In the lab, FeNdO3 (Pnma) at ambient pressure shows a volume of 11.82 Å³/atom (293 K, diffraction).
Task: estimate the PET-OMat-S (machine-learned potential) result for cubic FeNdO<sub>3</sub> [Pm-3m] (10 GPa) (remark: not the ground state).
Answer: volume 11 Å³/atom

Task: estimate the PET-MAD-S 1.6 (machine-learned potential) result for G-phase Al<sub>16</sub>Co<sub>7</sub>Zr<sub>6</sub>.
Answer: volume 15 Å³/atom

Task: estimate the PET-MAD-S 1.6 (machine-learned potential) result for rhombohedral LiNbS<sub>3</sub> [R3c] ((0001)-plane biaxial strain: -3%).
Answer: volume 19 Å³/atom

Q: What does MACE-MPA-0 (machine-learned potential) give for cubic AgBi<sub>3</sub> [Pm-3m]?
A: The volume is 29 Å³/atom.

Task: estimate the PET-MAD-S 1.6+D3(BJ) (machine-learned potential) result for InAlN2 [R3m].
Answer: volume 13 Å³/atom

Task: estimate the GGA-PBEsol result for trigonal Ag<sub>2</sub>CuIn [P3m1] (2 GPa).
Answer: volume 17 Å³/atom

Task: estimate the GGA-PBE result for monoclinic InLi<sub>4</sub>O<sub>6</sub>V [Cm] ((001)-plane biaxial strain: +1%).
Answer: volume 12 Å³/atom

Task: estimate the GGA-PBEsol result for monoclinic CoFe<sub>3</sub>S<sub>2</sub>Se<sub>2</sub> [Pm] (under uniaxial strain of -2% in the [100] direction).
Answer: volume 13 Å³/atom

Task: estimate the r²SCAN result for orthorhombic NbSi<sub>6</sub>Ta<sub>2</sub> [C222] ((001)-plane biaxial strain: +1.5%).
Answer: volume 15 Å³/atom

Task: estimate the rev-vdW-DF2 result for hexagonal Ge2Sb2Te5 [P-3m1] (+1% uniaxial strain along [1-100]).
Answer: volume 30 Å³/atom

Q: What does MACE-MPA-0 (machine-learned potential) give for trigonal AlGaSb<sub>2</sub> [P3m1] ((11-20)-plane biaxial strain: -1%)?
A: The volume is 29 Å³/atom.

Task: estimate the GFN1-xTB (tight binding) result for monoclinic AlGa<sub>3</sub>N<sub>4</sub> [Cm] (under uniaxial strain of +2.4% in the [001] direction).
Answer: volume 13 Å³/atom

In the lab, unstrained Ni3Pb2Se2 (R-3m) shows a volume of 18.59 Å³/atom (diffraction).
Task: estimate the GGA-PBEsol result for shandite-type Ni<sub>3</sub>Pb<sub>2</sub>Se<sub>2</sub> ((10-10)-plane biaxial strain: +1.5%).
Answer: volume 18 Å³/atom

Q: What does GGA-PBEsol give for tetragonal N<sub>5</sub>VW<sub>4</sub> [I4/m] (3 GPa)?
A: The volume is 10 Å³/atom.

Task: estimate the revPBE result for rhombohedral C<sub>5</sub>Nb<sub>2</sub>Ta<sub>3</sub> [R3m].
Answer: volume 14 Å³/atom

In experiments on Pr2CuO4 (I4/mmm) at ambient pressure, the volume is 13.69 Å³/atom (diffraction).
Task: estimate the GGA-PBE result for T′-Pr2CuO4 [I4/mmm] (at 5 GPa).
Answer: volume 13 Å³/atom